First-principles data

bismuthyl fluoride (BiOF) (R-3m) (9 GPa) was studied in PET-MAD-S 1.6 (machine-learned potential), where its cell volume per atom equals 14.2 Å³ per atom. In the lab, BiOF (P4/nmm) at ambient pressure shows a volume of 14.57 Å³/atom (diffraction).